At the PBEsol level, CuLiNa₂Se₂ (space group P6̄m2) (under biaxial strain of +0.5% in the (0001) plane) shows a volume of 20 Å3/atom.

As measured, La3Al (Pm-3m) has a density of 5.576 g/cm³ (cubic, X-ray density) and a = 5.053 Å (single crystal, 100 K, single-crystal X-ray diffraction). According to PBE, La3Al (space group Pm-3m) has a mass per unit volume of 5.950 g/cm3, an average nearest-neighbor distance of 3.524 angstrom, a unit cell dimension a of 4.984 angstrom and a mean Al-site bond distance (CN = 12) of 3.524 angstrom.

At the PBEsol level, Al₂BaO₆Pb (space group P4/mmm) shows a volume of 11 Å3/atom.

According to PBEsol, Bi3TiAl2O9 (space group P4/mmm) has a volume of 11 Å3/atom.

According to r2SCAN, GaN₈Sc₄Y₃ (space group Pmmm) (under uniaxial strain of -1% in the [100] direction) has a volume of 12 Å3/atom.

According to PW91, an isolated sheet of S₄SnZr has an E_vac − E_VBM of 6.6 eV.

According to PET-OMat-S+D3(BJ) (machine-learned potential), SrLaGaO₄ (strontium lanthanum gallate) (space group I4mm) (under biaxial strain of -0.75% in the (110) plane) has an energy relative to the unstrained structure of 1.270 meV per atom and an average in-plane normal stress (+ tensile, − compressive) of -2.074 GPa.

At the LDA level, Cl₈Li₆Mg (space group Fm3̄m) (under biaxial strain of -2.25% in the (110) plane, other dimensions fixed) shows an average nearest-neighbor distance of 2.438 angstrom, a minimum first-shell coordination distance d_min of Mg of 2.432 angstrom and a maximum distance from Mg to its first-shell neighbors of 2.439 angstrom.

According to PBE, O₅SbTa (space group I4mm) (under 5 GPa pressure) has a volume of 18 Å3/atom.

At the PBE level, AsCuK₂ (space group Cmcm) (under biaxial strain of -2.25% in the (001) plane, other dimensions fixed) shows an electron effective mass m* of 0.43 m_e.

At the revPBE level, HfO₄W (space group Cmmm) shows a volume of 12 Å3/atom.

At the rev-vdW-DF2 level, BN₂Sb (space group Pmmn) shows a volume of 12 Å3/atom.

At the PBE+D3(BJ) level, BiSbS3 (space group Cm) shows a volume of 25 Å3/atom.

Experiment gives unstrained SiC (15R, R3m) an electron mass of 1 m_e. At the PBEsol level, 15R-carborundum (shear strain of +0.75% between the [0001] and [112̄0] directions) (remark: doubtful) shows an electron effective mass m* of 0.35 m_e.

According to LDA, Ni₂Sn (space group P6₃/mmc) has a K0 of 188 GPa.

According to PBEsol, ScAlO₃ (scandium orthoaluminate) (space group I4/mcm) (under 16 GPa pressure) has a relative volume change of -6.474 %.

When ZrTiO4 (alloy, Pbcn) is measured, the band gap is 3.65 eV (diffuse reflectance at room temperature). At the HSE06+D3(BJ) level, ZrTiO4 (space group Pmn21) shows a calculated min. direct gap of 5.065 eV.

At the r2SCAN level, HfPd₂Si₄Ta (space group Pm) (under biaxial strain of -1% in the (100) plane) shows a maximum distance from Pd to its first-shell neighbors of 2.807 angstrom and a relative change in the (100) interplanar spacing of 0.821 %.

In experiments on CdTe (zincblende, F-43m), the hole mass is 0.63 m_e (300 K). According to PBE, wurtzite cadmium(II) telluride (space group P6₃mc) has an orientationally averaged effective hole mass (harmonic average) of 0.166 m_e.

According to PBE, In2Al8P5Sb5 (space group Cm) (+4.5% uniaxial strain along [010]) has an electron effective mass m* of 0.29 m_e.

According to PBE, Ba₂CaO₉Ti₃ (space group Amm2) (under biaxial strain of +1.5% in the (001) plane) has a unit cell dimension a of 3.997 angstrom, a b of 5.788 angstrom, a c of 17.12 angstrom, a mass per unit volume of 5.050 g/cm3, an average nearest-neighbor distance of 2.043 angstrom and a minimum first-shell coordination distance d_min of O of 1.833 angstrom.

At the r2SCAN level, SrAl2ZrO6 (space group R32) shows a calculated E_gap of 4.0 eV.

At the PET-OMat-S (machine-learned potential) level, Pd3Cu3Sn2 (space group R3m) shows a volume of 16 Å3/atom.

At the PBE level, MnNiP (space group P6̄2m) (under biaxial strain of +1.6% in the (0001) plane) shows a volume of 12 Å3/atom.